First-principles data

PET-OMat-S (machine-learned potential) run on Ga3Sc2Y2N7 (space group Imm2, orthorhombic) finished: cell volume per atom = 11.8 Å³/atom
GGA-PBEsol run on zinc-blende GaAs (space group F-43m) finished: arithmetic mean of the Voigt and Reuss shear moduli = 41.74 GPa, aggregate Young's modulus Y (VRH) = 104.7 GPa, C11 = 109.5 GPa, C12 = 51.36 GPa, C44 = 53.18 GPa, ν (Hill average) = 0.254 [observed: shear modulus = 46.6 GPa, Young's modulus = 117 GPa, C11 = 121.1 GPa, C12 = 53.76 GPa (300 K), C44 = 59 GPa (cubic, single crystal, 298 K, adiabatic), Poisson's ratio = 0.244 (isotropic average of measured elastic constants)]
SevenNet-0 (machine-learned potential) run on zinc-blende indium(III) antimonide(110) slab (space group F-43m, cubic), 4.7 Å film finished: surface energy per unit area = 0.28 J m-2
r2SCAN meta-GGA run on Pb2SrCs3Cl9 (space group P-3m1, trigonal) finished: hole eff. mass (directional harmonic avg.) = 0.606 mₑ
vdW-DF-C09 run on C54 titanium disilicide(100) slab (space group Fddd, orthorhombic), 9.5 Å film finished: work function Φ = 3.80 eV [observed: TiSi2 (Fddd): work function = 3.95 eV]
GGA-PBE run on TiTaB4 (space group P6/mmm, hexagonal), neutral vacancy on the tantalum sublattice (V(Ta)), 24-atom cell, from the pure elements (remark: doubtful: it includes the strain energy of another functional's geometry) finished: formation enthalpy = 2.50 eV
HSE06 hybrid DFT run on ScAl5N6 (space group C2/m), (010) surface, 13.2 Å film finished: calculated band gap Eg = 2.05 eV
r2SCAN meta-GGA run on CoNiGeSi3 (space group R3m), (11-20) surface, 7.6 Å film finished: surface energy per unit area = 1.46 J m-2
GGA-PBEsol run on TiPtSi2, (010) film, about 11 Å thick (on the ordered crystal's own axes), with Ge for the outermost Si finished: density of electronic states g(E) within roughly 0.2 eV on either side of the Fermi level = 0.725 states/eV per atom
r2SCAN meta-GGA run on Si3C2Ge(100) slab (space group Imm2, orthorhombic), 8.1 Å film finished: calculated min. direct gap = 0.528 eV
PBE+D3(BJ) run on AuAgK4P2 (space group C2/m, monoclinic) finished: cell volume per atom = 26.7 Å³/atom
GGA-PBEsol run on CrTiN2 (space group P4/mmm), Co substituting for Cr, 1 in 8 finished: lattice parameter a = 2.942 Å, lattice parameter c = 4.134 Å, average nearest-neighbor distance at the 6-coordinate dopant site = 2.116 Å, change in cell volume per atom = 0.101 %